DFT results

We ran r²SCAN+rVV10 on HfTl2I6 in P2_1/c, No. 14 and found that its mean atomic volume is 39 Å^3/atom.
We ran r²SCAN+U on Cs2Ni(PO4)(OH) in Cc and found that its mean atomic volume is 18 Å^3/atom.
When Na3Tc2PdAs3 in P21/m is calculated with DFT-r2SCAN, the mean atomic volume is 19 Å^3/atom.
We ran PBE+U on 2H-BaNiO3 in P63/mmc and found that its mean atomic volume is 14 Å^3/atom. In experiments on it, the volume is 13.20 Å³/atom (diffraction).
When BaTeO3 in P2_1/m, No. 11 is calculated with r²SCANh, the mean atomic volume is 19 Å^3/atom. In the lab, it shows a volume of 18.76 Å³/atom (diffraction).
We ran HSEsol on K3P in P-3c1, No. 165 and found that its mean atomic volume is 34 Å^3/atom.
When Ag4SiO4 in P4_2/nmc, No. 137 (without spin polarization) is calculated with DFT-r2SCAN, the mean atomic volume is 19 Å^3/atom. Experiment gives Ag4SiO4 (P42/n) a volume of 14.75 Å³/atom (diffraction).
When CrLi2SiN4 in I-4, No. 82 is calculated with DFT-r2SCAN, the mean atomic volume is 10 Å^3/atom.
When Mn2CaF6 in P-3m1, No. 164 is calculated with r²SCAN+U, the mean atomic volume is 12 Å^3/atom.
We ran DFT-r2SCAN on Co2Fe3Th in P6/mmm, No. 191 and found that its mean atomic volume is 15 Å^3/atom.
We ran r²SCAN+rVV10 on AgLaSb2 in P4/nmm, No. 129 and found that its mean atomic volume is 26 Å^3/atom.
We ran DFT-r2SCAN on Zn14Co3La2 in R-3m, No. 166 and found that its mean atomic volume is 16 Å^3/atom.